Simulation summary

Formula; Space group; Case; Theory; Remark; Result; experiment
BaSrTl2I6; R3; neutral Ba-on-Tl antisite (site 2 of 2), 30-atom cell, from the pure elements; r2SCAN+D3(BJ)-ATM; doubtful: it includes the strain energy of another functional's geometry; defect formation energy -1.41 eV; -
Li2AgTlCl6; R3; Al substituting for Tl, 1 in 4; DD-PBE0; -; "theoretical widest DOS gap near the Fermi level EF 3.557 eV; theoretical energy of the lowest unoccupied state relative to the highest occupied state 3.557 eV"; -
wolframite-type FeVO4; P2/c; -; PET-OMat-S (machine-learned potential); not the ground state; K0 189 GPa; bulk modulus 174 GPa (high-pressure powder XRD)
Pd3Se4; P-1; sulfur atom occupying a selenium lattice site (5-fold site), 1 out of 20; DFT-PBEsol; -; "lattice parameter a 3.826 Å; unit cell dimension b 6.335 Å; lattice constant c 6.480 Å; mean dopant–neighbour distance over the 5 closest atoms 2.523 Å; change in average atomic volume -0.662 %"; -
GeSi5C5Sn; P3; phosphorus atom occupying a silicon lattice site (site 1 of 3), 1 out of 15; DFT (LDA); doubtful: it includes the strain energy of another functional's geometry; substitution energy 1.58 eV; -
Pb4Se3Te; Imm2; antimony atom occupying a lead lattice site (site 2 of 3), 1 out of 16; DFT-HSE06; -; "theoretical widest DOS gap near the Fermi level EF 0.332 eV; theoretical energy of the lowest unoccupied state relative to the highest occupied state 0.000 eV"; -
KBiSTe; R3m; neutral antisite bismuth on the sulfur sublattice, 28-atom supercell, referenced to the pure elements; r2SCAN+D4; -; defect formation energy 2.82 eV; -
TiPdGe; P31m; ruthenium atom occupying a palladium lattice site, 1 out of 9; DFT-r2SCAN; -; "lattice parameter a 6.595 Å; lattice constant c 3.691 Å; mean dopant–neighbour distance over the 4 closest atoms 2.468 Å; change in average atomic volume -0.355 %"; -